Compound  Space group  measured  Theory  Result
V$_{3}$O$_{5}$  #8  V3O5 (P2/c): ordered moment 1.28 μB (for V, 1.5 K, neutron powder diffraction)  r2SCAN+U  site magnetic moment (max.) 1.45 μ_B; μ_0M_s 0.65 T; min(E$_{non}$-FM) − E$_{FM}$ 8 meV per magnetic atom
ordered Fe$_{2}$Ge$_{0.25}$Si$_{0.75}$O$_{4}$  #115  -  r2SCAN+U  site magnetic moment (max.) 3.49 μ_B; μ_0M_s 0.00 T; min(E$_{non}$-FM) − E$_{FM}$ -3.3 meV per magnetic atom
Fe2O3  P-1  Fe2O3 (γ): saturation moment per atom 0.46 μB (0 K)  r2SCAN+U  magnetic moment per atom 0.00 μ_B/atom
C$_{2}$H$_{4}$O$_{2}$SeS  #7  volume 11.87 Å³/atom (173 K, diffraction)  r2SCAN+rVV10  mean atomic volume 11.4 Å³ per atom
SrP$_{2}$O$_{6}$  #7  SrP2O6 (amorphous): optical gap 6.8 eV (VUV transmission edge)  DD-r2SCANH with spin-orbit coupling  calculated bandgap 9.55 eV
K2Mn3Te4  Ibam  -  r2SCAN  mean atomic volume 32.5 Å³ per atom
zinc blende BeTe  -  -  diffusion Monte Carlo on cohesion (with LDA's fixed nodes, against r2SCAN+rVV10)  DMC correction to E$_{coh}$ -0.26 eV atom⁻¹
HfGeS  #129  -  r2SCAN  G 90 GPa; Young modulus 220 GPa
antifluorite K$_{2}$S  -  -  AFQMC on cohesion (against r2SCAN+rVV10)  ΔE$_{coh}$ (AFQMC − DFT) -0.07 eV atom⁻¹
Fe$_{2}$GeO$_{5}$  #2  -  r2SCAN+U  magnetic moment per atom 0.00 μ_B/atom
LiBa3Rh  P63/mmc  -  r2SCAN+rVV10, at 300 K with vibrations  r2SCAN volume at 300 K including vibrational effects 43.27 Å³ per atom
Cs4Ag4Te3Cl2  P3m1  -  HSE06  calculated smallest direct band-gap energy E$_{g}$,dir 1.21 eV